{"formula": "TaXeF₇", "sg": "P2₁", "xc": "r2SCAN+D4", "enthalpy of formation [eV atom⁻¹]": -2.5}
{"formula": "Cs₂TlNiO₄", "sg": "I-4", "xc": "r2SCAN+U", "maximum local magnetic moment [μB]": 1.89, "magnetisation μ_0M [T]": 0.00, "energy by which FM order is favored over the best competing order [meV per magnetic atom]": -2}
{"formula": "HfCoNi2", "sg": "P63/mmc", "xc": "DFT-r2SCAN", "remark": "the magnetic order is undecided", "magnetic moment per atom [μB/atom]": 0.2}
{"formula": "LaRhIn", "sg": "P-62m", "case": "no spin", "xc": "DFT-r2SCAN", "density [g/cm³]": 8.49, "crystal binding energy relative to isolated atoms [eV atom⁻¹]": 4.73, "density of states at the Fermi level [per eV per atom]": 0.78}
{"formula": "Li₂TaSbO₆", "sg": "R3", "xc": "DD-r2SCANH with spin-orbit coupling", "theoretical band gap [eV]": 5.9}
{"formula": "AlMoO(PO4)2", "sg": "I4cm", "xc": "r2SCAN+U", "magnetic moment per atom [μB/atom]": 0.0}
{"formula": "YFeNi", "sg": "Imma", "xc": "DFT-r2SCAN", "density [g/cm³]": 7.00, "energy relative to competing phases [meV atom⁻¹]": 99, "crystal binding energy relative to isolated atoms [eV atom⁻¹]": 4.63, "density of states at the Fermi level [per eV per atom]": 0.73}
{"formula": "Cs2K4Fe2O5", "sg": "C2/m", "xc": "DFT-r2SCAN", "volume per atom [A^3/atom]": 21, "experiment": "volume 21.66 Å³/atom (diffraction)"}
{"formula": "Cs₂SiAs₂", "sg": "Ibam", "xc": "HSEsol", "theoretical smallest direct band-gap energy E_g,dir [eV]": 2.18, "density [g/cm³]": 4.25, "energy relative to competing phases [meV atom⁻¹]": -115}
{"formula": "GdPaPt₂", "sg": "P2₁/m", "xc": "DFT-r2SCAN", "density [g/cm³]": 14.26, "energy relative to competing phases [meV atom⁻¹]": -16, "crystal binding energy relative to isolated atoms [eV atom⁻¹]": 6.59, "density of states at the Fermi level [per eV per atom]": 0.91}
{"formula": "CrTi2S4", "sg": "C2/m", "xc": "DFT-r2SCAN", "enthalpy of formation [eV atom⁻¹]": -1.4}
{"formula": "Au₂TlP₂", "sg": "Cmcm", "xc": "DFT-r2SCAN", "occupied Au d-band width (central 80% of states) [eV]": 3.14}
{"formula": "Cs₂Pa(O₂)F₅", "sg": "C2/c", "xc": "DFT-HSE06", "theoretical band gap [eV]": 4.6}
{"formula": "VCoGe", "sg": "F-43m", "xc": "DFT-r2SCAN", "magnetic moment per atom [μB/atom]": 0.0}
{"formula": "NH₄IO₃", "sg": "R3m", "xc": "r2SCAN+D4", "magnetic moment per atom [μB/atom]": 0.0}
{"formula": "Sr₃TcN₃", "sg": "P6₃/m", "xc": "DFT-PBEsol", "remark": "the magnetic order is undecided", "maximum local magnetic moment [μB]": 0.32, "magnetisation μ_0M [T]": 0.09, "Fermi-level spin polarization magnitude [%]": 41, "energy by which FM order is favored over the best competing order [meV per magnetic atom]": 0.0}